DFT results

PBEsol run on PbBiScTe₄ (I-4m2, tetragonal) finished: volume per atom = 33.4 Å3/atom
optB88-vdW run on YAlO3 (R-3c) finished: E − E(Pm-3m) = -99.08 meV/atom
PBE run on SnO, sheet, +2% biaxial strain in its plane finished: VBM depth below vacuum = 5.24 eV
PBE run on Zr₁₀NiSnSb₄ (I422, tetragonal) finished: highest spin magnetic moment among all atomic sites = 0.000 μ_B
SevenNet-l3i5 (machine-learned potential) run on ordered InTe₀.₅Se₀.₅, two-dimensional (2D) nanosheet, in-plane uniaxial ε = -1%, ⊥ shortest lattice translation finished: strain energy E_s = 0.401 meV/atom, uniaxial membrane stress (negative in compression) = -0.330 N/m
MACE-MPA-0 (machine-learned potential) run on Sr₂RuNbO₆ (I4/m, tetragonal) finished: volume per atom = 13.1 Å3/atom
PBEsol run on K2NiF4-type La₂CoO₄ finished: N(E) within ~0.2 eV of E_F = 0.306 states/eV per atom, electron spin polarization in an energy window around E_F = -73.02 %, highest spin magnetic moment among all atomic sites = 1.853 μ_B [experiment: La2CoO4 (phase not stated): ordered moment 2.9 μB (single crystal, for Co, same in both magnetic phases, not corrected for zero-point reduction, neutron diffraction)]
PET-OMat-S (machine-learned potential) run on Mn₂SnS₄ (Cmmm, orthorhombic), +1.2% (001) biaxial strain finished: strain energy E_s = 1.677 meV/atom, mean in-plane stress σ_∥ (positive = tensile) = 1.070 GPa
MACE-MPA-0+D3(BJ) (machine-learned potential) run on MgSe (P63mc), on the lattice of MgS finished: lowest Γ-point phonon frequency excluding acoustic modes (imaginary reported as negative) = 17.40 cm⁻¹
PBEsol run on CrTi₂VC₄ (C2/m, monoclinic), +0.8% (100) biaxial strain finished: volume per atom = 9.2 Å3/atom
PET-OMat-S (machine-learned potential) run on CaFeSi₂O₆ (C2/c, monoclinic), ε_[001] = -0.75%, uniaxial finished: volume per atom = 11.7 Å3/atom [experiment: unstrained CaFeSi2O6 (C2/c): volume 11.23 Å³/atom (100 K, diffraction)]
PBEsol run on ε-TaN (P-62m, hexagonal), -1.5% (10-10) biaxial strain finished: volume per atom = 11.0 Å3/atom [experiment: unstrained TaN (P-62m): volume 11.34 Å³/atom (diffraction)]
PBEsol run on WRuCo₆ (P-6m2, hexagonal) finished: volume per atom = 11.0 Å3/atom
PBEsol run on hcp Mg (P6₃/mmc, hexagonal) finished: N(E) within ~0.2 eV of E_F = 0.404 states/eV per atom
PBE run on Mn₃Ir (P6₃/mmc, hexagonal), +2.4% (10-10) biaxial strain finished: unit-cell parameter c = 4.139 Å, ρ = 12.31 g/cm^3, mean NN distance = 2.457 Å, shortest center-to-vertex distance in the Mn coordination polyhedron = 2.421 Å, distance from manganese to the furthest atom in its first coordination sphere = 2.836 Å, out-of-plane strain ε_⊥ for the (10-10) orientation = -1.699 % [experiment: unstrained Mn3Ir (L12 (AuCu3 type), Pm-3m): density 11070 kg/m³, or 11.07 g/cm³]
PET-MAD-S 1.6 (machine-learned potential) run on GaSbSeTe2 (Imm2) finished: lowest Γ-point phonon frequency excluding acoustic modes (imaginary reported as negative) = -31.44 cm⁻¹
LDA run on CdI2-type FeBr₂ (P-3m1, trigonal), ε_[11-20] = +2%, uniaxial finished: volume per atom = 22.8 Å3/atom [experiment: unstrained FeBr2 (P-3m1): volume 25.63 Å³/atom (293 K, diffraction)]
PBEsol+U run on BaPbTi₂O₆ (Amm2, orthorhombic), P = 9 GPa finished: electron band mass = 0.67 m_e
PET-OMAD-S (machine-learned potential) run on ZrN (P6₃/mmc, hexagonal), (0001)-plane biaxial strain: +3%, cell clamped out of plane finished: lowest Γ-point phonon frequency excluding acoustic modes (imaginary reported as negative) = 155.6 cm⁻¹
PBE run on Ca₃CdF₈ (Cmmm, orthorhombic), ε_[001] = -1%, uniaxial finished: distance from calcium to the furthest atom in its first coordination sphere = 2.395 Å, mean transverse strain ε_trans = 0.342 %
PBEsol run on AuCoSn₂ (P3m1, trigonal), (0001)-plane biaxial strain: +1.5%, cell clamped out of plane finished: N(E) within ~0.4 eV of E_F = 0.702 states/eV per atom, strain energy E_s = 6.426 meV/atom, mean in-plane stress σ_∥ (positive = tensile) = 3.515 GPa
PBEsol run on tetragonal BaTiO₃, +1.5% (001) biaxial strain (remark: without LO-TO splitting) finished: top zone-centre optical mode = 496 cm⁻¹ [experiment: unstrained BaTiO3 (tetragonal perovskite, P4mm): highest zone-centre phonon 520 cm⁻¹ (powder, 300 K, Raman spectroscopy)]
PBE run on HfO₂ (P4₂/nmc, tetragonal), shear strain of +4.5% between the [100] and [001] directions finished: strain energy E_s = 0.454 meV/atom, shearing stress = 0.262 GPa
PBE run on CuZn₄ (C2/m, monoclinic), ε_[100] = +1%, uniaxial finished: distance from copper to the furthest atom in its first coordination sphere = 2.732 Å, mean transverse strain ε_trans = -0.231 %
r2SCAN+rVV10 run on Mo₃VSe₄Te₄ (Cm, monoclinic), ε_[100] = -0.5%, uniaxial finished: lattice constant a = 27.49 Å, b lattice parameter = 3.435 Å, unit-cell parameter c = 5.961 Å, ρ = 7.013 g/cm^3, mean NN distance = 2.581 Å, shortest center-to-vertex distance in the Se coordination polyhedron = 2.494 Å
revPBE run on HfZrTi₂N₄ (Cmmm, orthorhombic) finished: N(E) within ~0.2 eV of E_F = 0.425 states/eV per atom
LDA run on CrMoC₂ (R-3m, rhombohedral) (remark: doubtful: it includes the strain energy of another functional's geometry) finished: formation energy = 0.12 eV per atom
PBE0 run on Sc2TaNbO8 (I-4), -3% biaxial strain in the (001) plane, other dimensions held finished: theoretical direct gap E_g,dir = 6.303 eV
PBEsol run on Ga2O3 (R-3) finished: volume per atom = 10.2 Å3/atom [experiment: Ga2O3 (C2/m): volume 10.44 Å³/atom (273 K, diffraction)]
rSCAN run on MgNiTi₄O₈ (F-43m, cubic) finished: N(E) within ~0.4 eV of E_F = 0.550 states/eV per atom
PBEsol run on C₃Si₂ (R3m, rhombohedral), +1% (0001) biaxial strain finished: out-of-plane strain ε_⊥ for the (0001) orientation = -0.221 %
PBEsol run on Bi₂O₂Se (I4/mmm, tetragonal), ε_[001] = -2.4%, uniaxial finished: volume per atom = 18.0 Å3/atom [experiment: unstrained Bi2O2Se (I4/mmm): volume 18.49 Å³/atom (diffraction)]